Ni3ZnGa3 (Ia-3d): calculated and measured properties

### Density
| source | value | notes |
|---|---|---|
| r2SCAN meta-GGA | 8.25 g/cm³ | calculated |
| expt. | 8.01 g/cm³ | Ga4Ni3 type, X-ray diffraction |

### Volume
| source | value | notes |
|---|---|---|
| r2SCAN meta-GGA | 12.96 Å³/atom | calculated |
| expt. | 13.33 Å³/atom | diffraction |